Computed values

Q: What does PET-OMAD-S (machine-learned potential) give for Mg4SSe2Te (space group P-4m2)?
A: The stiffness matrix element C44 is 18.83 GPa, the Poisson's ratio from the Hill-averaged bulk and shear moduli is 0.368, the vL (polycrystal) is 4.381 km/s, the vt (polycrystal) is 2.002 km/s and the ΘD (elastic) is 224.5 K.

Task: estimate the r²SCAN result for tetragonal Y2Zr2Zn3Cd (space group I4mm).
Answer: formation energy per atom -0.29 eV atom⁻¹

Q: What does DD-RSH-CAM give for monoclinic ZnCd2C3N6 (space group C2/m) (ε_biax = -1% in the (010) plane)?
A: The calculated smallest direct gap is 4.675 eV.

Q: What does optB88-vdW give for PtSe6Br2 (space group P-1)?
A: The mean atomic volume is 27.3 Å³/atom.

Task: estimate the r2SCAN+D3(BJ)-ATM result for cubic SrCaSc4O8 (space group F-43m).
Answer: calculated energy band gap 4.19 eV

Q: What does GGA-PBEsol give for tetragonal InBN2 (space group P-4m2) (under 3 GPa) (remark: doubtful)?
A: The ⟨ε∞⟩ is 8.144 and the long-wavelength index of refraction (isotropic average) is 2.854.

Task: estimate the r2SCAN+rVV10 result for SbS2 (space group C2/m).
Answer: calculated energy band gap 1.43 eV

Task: estimate the rVV10 result for cubic V6GeSn (space group Pm-3).
Answer: DOS within ~0.2 eV of EF 1.502 states/eV per atom

Task: estimate the GGA-PBEsol result for tetragonal HfNb2Pt (space group P42/mmc).
Answer: formation energy per atom -0.49 eV atom⁻¹

Q: What does GGA-PBEsol give for tetragonal Mo2CuRh (space group P4/mmm) (with the lattice vectors of Mo2IrRh)?
A: The phonon-limited in-plane resistivity ρab at 300 K is 33.62 μΩ cm, the ρph(300 K) along c is 37.81 μΩ cm, the electron-phonon coupling parameter is 1.312 and the mean free path of electrons at 300 K is 2.631 nm.

Q: What does SG4 give for monoclinic TiTaSi2 (space group P2/m)?
A: The DOS within ~0.2 eV of EF is 0.742 states/eV per atom and the Fermi velocity averaged over the Fermi surface is 4.343 10⁵ m/s.

Task: estimate the PET-MAD-S 1.6 (machine-learned potential) result for tetragonal LaY2In (space group P4/mmm) (remark: without LO-TO splitting).
Answer: highest Γ-point phonon frequency 137 cm-1

Q: What does MACE-MPA-0 (machine-learned potential) give for monoclinic Ta2CrMn2Fe (space group C2/m)?
A: The G_Hill is 62.05 GPa, the Young's modulus E in the Hill approximation is 170.4 GPa, the Poisson's ratio from the Hill-averaged bulk and shear moduli is 0.373, the vL (polycrystal) is 5.041 km/s, the vt (polycrystal) is 2.267 km/s and the ΘD (elastic) is 321.4 K.

In the lab, SrHfO3 (monoclinic) shows a formation enthalpy of -1827 kJ/mol.
Task: estimate the r2SCAN+D3(BJ)-ATM result for rhombohedral strontium hafnate (space group R-3).
Answer: formation energy per atom -3.60 eV atom⁻¹

Task: estimate the r²SCAN result for rhombohedral Mg2In2O5 (space group R3m) (uniaxial strain ε = +1.5% along [0001]).
Answer: mean strain normal to the load axis -0.327 %

Q: What does r²SCAN give for BAl3P3As (space group Pm)?
A: The calculated smallest direct gap is 0.991 eV.

Q: What does LDA give for orthorhombic germanium ditelluride (space group Fdd2)?
A: The mean atomic volume is 34.3 Å³/atom.

Task: estimate the HSE result for GaAl3PAs3 (space group Cm).
Answer: calculated energy band gap 2.07 eV

Q: What does r²SCAN give for trigonal NaLi2LaSb2 (space group P-3m1)?
A: The conduction-band effective mass is 0.41 m₀.

Task: estimate the GGA-PBEsol result for trigonal TaTiC (space group P31m).
Answer: ρ(300 K) 92.9 μΩ cm

Task: estimate the HISS+SOC result for orthorhombic Sc2YN3 (space group Cmcm).
Answer: mean atomic volume 12.4 Å³/atom

Q: What does SevenNet-l3i5 (machine-learned potential) give for tetragonal Cs2ZnCl4F (space group P4/mmm)?
A: The stiffness matrix element C44 is 10.92 GPa, the ω_max(Γ) of the simulation cell is 176.1 cm-1, the Poisson's ratio from the Hill-averaged bulk and shear moduli is 0.281, the vL (polycrystal) is 2.775 km/s, the vt (polycrystal) is 1.533 km/s and the ΘD (elastic) is 159.6 K.

Q: What does DD-r2SCANH give for Rb2SiSe3 (space group P-1)?
A: The calculated energy band gap is 4.05 eV.

Q: What does PET-OMat-S (machine-learned potential) give for rhombohedral LaNiCu2 (space group R3m)?
A: The stiffness matrix element C44 is 16.60 GPa, the Poisson's ratio from the Hill-averaged bulk and shear moduli is 0.352, the vL (polycrystal) is 3.909 km/s, the vt (polycrystal) is 1.866 km/s and the ΘD (elastic) is 237.7 K.

Q: What does GGA-PBEsol give for monoclinic KRbSrZn2Se4 (space group Cm)?
A: The formation energy per atom is -1.17 eV atom⁻¹.

Q: What does r2SCAN+SOC give for cubic ScCu4Cd (space group F-43m)?
A: The DOS within ~0.2 eV of EF is 0.468 states/eV per atom.

Q: What does r²SCAN give for Cd3Hg2Se2Te3 (space group R3m)?
A: The formation energy per atom is -0.47 eV atom⁻¹.

Task: estimate the PET-OMAD-S+D3(BJ) (machine-learned potential) result for tetragonal Cs2SnCl2I2 (space group I4/mmm) (ε_biax = +0.8% in the (100) plane).
Answer: mean atomic volume 39.2 Å³/atom

Task: estimate the SCAN result for Ba2LaTaO6 (space group C2/m).
Answer: calculated smallest direct gap 4.205 eV

Experimentally, unstrained Li2O (antifluorite, Fm-3m) has a highest zone-centre phonon of 520 cm⁻¹ (powder, Raman spectroscopy).
Q: What does r²SCAN give for Li2O (space group Fm-3m) (+2.25% shear strain between [001] and [110]) (remark: without LO-TO splitting)?
A: The highest Γ-point phonon frequency is 549 cm-1.

Q: What does GGA-PBEsol give for SrPbSO6 (space group P312)?
A: The calculated smallest direct gap is 1.599 eV.

Q: What does GGA-PBEsol give for hexagonal Rb6ICl5 (space group P-62m)?
A: The ⟨ε∞⟩ is 2.496, the long-wavelength index of refraction (isotropic average) is 1.580 and the birefringence Δn (ne − no) is 0.015.